DFT results

HSE06 hybrid DFT run on Rh2Pd3, (0001) film, about 11 Å thick ({111} on the underlying cubic axes) finished: calculated electronic band gap = 0.00 eV
evGW0@PBEsol run on BaSr5Ti4O14 [Cmmm] finished: calculated electronic band gap = 4.28 eV
r²SCAN+SOC run on Rb2MoO2S2 [C2/c], (001) surface, 12.7 Å film finished: calculated electronic band gap = 2.61 eV
HISS+SOC run on BiAlO3 [No. 54], (001) surface, 4.9 Å thin film finished: calculated electronic band gap = 3.58 eV
r2SCAN meta-GGA run on SiBiTe3 [No. 162] finished: calculated electronic band gap = 0.96 eV; vs measured: SiBiTe3 (R-3): band gap 0.25 eV (infrared absorption edge)
HSE12s run on La4BiAs2Te [No. 10] finished: calculated electronic band gap = 0.00 eV
HSE06 hybrid DFT run on Ir2Pt2Ni3 [C2/m] finished: calculated electronic band gap = 0.00 eV
r2SCAN meta-GGA run on TaNb2Ru5 [No. 55] finished: calculated electronic band gap = 0.00 eV
DFT (PBEsol) run on RbTlZn2Sb2 [No. 164], (11-20) surface, 6.8 Å thin film finished: calculated electronic band gap = 0.30 eV
HISS run on rhombohedral ScCuO2, (11-20) surface, 9.6 Å thin film finished: calculated electronic band gap = 4.17 eV; vs measured: bulk ScCuO2 (3-layer polytype, R-3m): optical gap 3.88 eV (powder, UV-vis absorption spectra)
HSEsol run on AuSn2Sb [R3m] finished: calculated electronic band gap = 0.00 eV
HISS run on LiCrGe2O6 [No. 15] finished: calculated electronic band gap = 5.90 eV
r²SCAN+SOC run on MgHfZn2 [No. 225], (110) surface, 6.9 Å thin film finished: calculated electronic band gap = 0.00 eV
HISS run on CoTeO3 (cobalt tellurite) [No. 62], (001) surface, 10.5 Å thin film (remark: not the ground state) finished: calculated electronic band gap = 4.81 eV
DFT (PBEsol) run on Cs2TcF6 [No. 164], (11-20) surface, 12.4 Å thin film finished: calculated electronic band gap = 0.00 eV
HSE06 hybrid DFT run on HfZr6Ti5Fe2Se4 [No. 8] finished: calculated electronic band gap = 0.00 eV
r²SCAN+SOC run on WRhNi6 [No. 139] finished: calculated electronic band gap = 0.00 eV
BLYP run on YCoGa [No. 189] finished: calculated electronic band gap = 0.00 eV
HSE06 hybrid DFT run on CsBrCl2 (caesium dichlorobromide) [No. 194] finished: calculated electronic band gap = 3.99 eV
HSE06+D3(BJ) run on HfSeTe [Pm], sheet, 2 layers (remark: doubtful) finished: calculated electronic band gap = 0.36 eV
LAK run on MgBe2S3 [No. 9], (010) surface, 10.9 Å thin film finished: calculated electronic band gap = 4.25 eV
HSE06 hybrid DFT run on PuOCl (plutonium oxychloride) [No. 129], (100) surface, 7.9 Å thin film (remark: doubtful) finished: calculated electronic band gap = 2.66 eV
HISS run on Sr2Sc2O5 [C2/m], (010) surface, 6.2 Å film finished: calculated electronic band gap = 4.56 eV
r2SCAN meta-GGA run on YZrBi [No. 129], (100) surface, 8.6 Å thin film finished: calculated electronic band gap = 0.00 eV